Simulation summary

Compound; Symmetry; Case; Method; Remark; Atomic volume [Å³/atom]; measured
LiAlSe2; No. 122; -; DFT (r2SCAN); -; 23.2; -
CSi7; P-4m2; -; LAK; -; 17.6; -
La5LiS8; No. 82; -; hybrid DFT (HSE06); -; 23.3; -
ordered RbLiSe0.5Te0.5; No. 99; -; DFT (r2SCAN); -; 29.5; -
In3Sb2; No. 164; -; hybrid DFT (HSE06); -; 30.9; -
Sn4PbTe5; I4; -; DFT (LDA); -; 30.8; -
Si5C; No. 156; -0.8% (0001) biaxial strain; DFT (LDA); -; 16.1; -
Ba2IrZnO6; No. 225; -; AM05+U; not the ground state; 12.8; -
Y2ScNiCu2Al3; No. 38; -; HSE12s; -; 18.3; -
Nb3C2P; No. 194; -; N12; -; 12.2; -
Ca3InPd4; Im-3m; -; DFT-PBEsol; -; 19.4; -
ordered In0.25Ga0.5Al0.25Sb; No. 82; +2% uniaxial deformation along [110]; hybrid DFT (HSE06); -; 30.8; -
B11 TiAu; -; +2.4% uniaxial deformation along [001]; DFT (LDA); -; 16.1; unstrained TiAu (Pm-3m): volume 17.23 Å³/atom (diffraction)
Ba3FeNb2O9; No. 164; -; MACE-MPA-0 (machine-learned potential); -; 14.5; -
RhAgCu2; No. 25; -; DFT-PBEsol; -; 13.4; -
Zn6TiO8; No. 225; -0.75% uniaxial deformation along [111]; DFT (r2SCAN); -; 10.3; -